Calculated properties

LiMgSn [F-43m] by r2SCAN → atomic volume 24.9 Å^3/atom
Zn14I2O21 [P-31m, trigonal] by r2SCAN → ΔEf -1.17 eV atom⁻¹
NdZnSbO [P4/nmm, tetragonal] by HSE06 → ρ 6.91 g/cm³, E_compound − E_competing phases -53 meV/atom
PbBeSiO4 [Cc, monoclinic] by at 0 K, PBEsol → max. clamped EO coefficient rij 9.92 pm/V, maximum n³r (clamped) 78.5 pm/V, largest clamped electro-optic figure of merit n³r/ε with ε along the field 3.35 pm/V
NaPbSb [P63mc, hexagonal] by r2SCAN+rVV10 → ΔEf -0.29 eV atom⁻¹
Rh2PdH2 [I-4m2, tetragonal] by r2SCAN → total magnetic moment per atom 0.33 μ_B/atom
alpha-NaFeO2 [R-3m, rhombohedral] by r2SCAN+U → smallest principal effective mass of holes 2.06 m₀, energy separation between the highest and second-highest valence bands at the VBM k-point 0.00 eV, energy separation between the CBM and the opposite-spin conduction band edge 0.00 eV, magnitude of the exchange splitting of the valence band edge 0.00 eV
YCu2In [P63/mmc], compare: mixture by LDA → DFT-LDA atomic volume 17.41 Å^3/atom, energy of formation ΔEf (DFT-LDA) -0.361 eV atom⁻¹; vs experiment: YCu2In (Fm-3m): volume = 17.98 Å³/atom (diffraction)
Ti2O3F2 [Cmmm, orthorhombic] by vdW-DF3-opt2 → ΔEf -3.34 eV atom⁻¹
Li9B3Sb2 [C2/m, monoclinic] by r2SCAN → atomic volume 15.1 Å^3/atom
Ti2Ni2In [P4/mbm, tetragonal] by r2SCAN+rVV10 → ρ 7.47 g/cm³, E_compound − E_competing phases 5 meV/atom, atomisation energy per atom 4.91 eV atom⁻¹, DOS at EF 0.52 per eV per atom
HfNi4As2 [P42/mnm, tetragonal] by r2SCAN+rVV10 → largest principal plasma frequency 3.95 eV, ωp,max/ωp,mid 1.3
TaMoSb [P4/nmm] by r2SCAN → ρ 10.91 g/cm³, E_compound − E_competing phases 259 meV/atom, atomisation energy per atom 5.30 eV atom⁻¹, DOS at EF 0.58 per eV per atom
SrMgC [Pnma, orthorhombic] by HSE06 → theoretical direct gap Eg^dir 0.72 eV
SrSiO3 [Pm-3m] by r2SCAN → ΔEf -2.99 eV atom⁻¹; vs experiment: SrSiO3 (C2/c): formation enthalpy = -390.6 kcal/mol, or -3.388 eV/atom
Ni3B [Pnma, orthorhombic] by r2SCAN → shear modulus of elasticity 89.5 GPa, E-modulus 240 GPa
Ca3CoScO6 [R-3c, rhombohedral] by r2SCAN, harmonic → calcium mean force constant ⟨F⟩ calculated with r2SCAN 131 N/m
SrSnS3 [Pnma, orthorhombic] by r2SCAN+rVV10 → total magnetic moment per atom 0.00 μ_B/atom
KSrPd2H4 [P4/mmm] by r2SCAN → atomic volume 14.0 Å^3/atom
TiPd3 [I4/mmm, tetragonal] by r2SCAN → ρ(300 K) 14.3 uOhm cm
PtCdSi [Pnma, orthorhombic] by r2SCAN → width of the energy window where the principal components of Re ε differ in sign 0.00 eV, CIELAB chroma 26, L* 85, a* (CIE 1976 L*a*b*) 4, CIELAB b* 26, minimum plasma frequency over polarization directions 5.85 eV
Ta6NbSb [Pm-3, cubic] by r2SCAN → total magnetic moment per atom 0.00 μ_B/atom
K2ZrO3 [C2/m, monoclinic] by r2SCAN → atomic volume 15.4 Å^3/atom; vs experiment: K2ZrO3 (Pnma): volume = 18.20 Å³/atom (diffraction)
LaAuO3 [Pnma, orthorhombic], temperature: 300 by Boltzmann equation in PET-MAD, on a structure that the potential relaxed and DFT didn't → relative coherence contribution to the lattice thermal conductivity at room temperature (BTE, machine-learned potential) 4 %, fraction of the scattering of heat-carrying phonons arising from four-phonon (4ph) processes at room temperature in a Boltzmann transport calculation with a machine learning interatomic potential (MLIP) 5 %, mean free path above which phonons carry half of the heat at room temperature (Boltzmann transport, machine-learned potential) 20.0 nm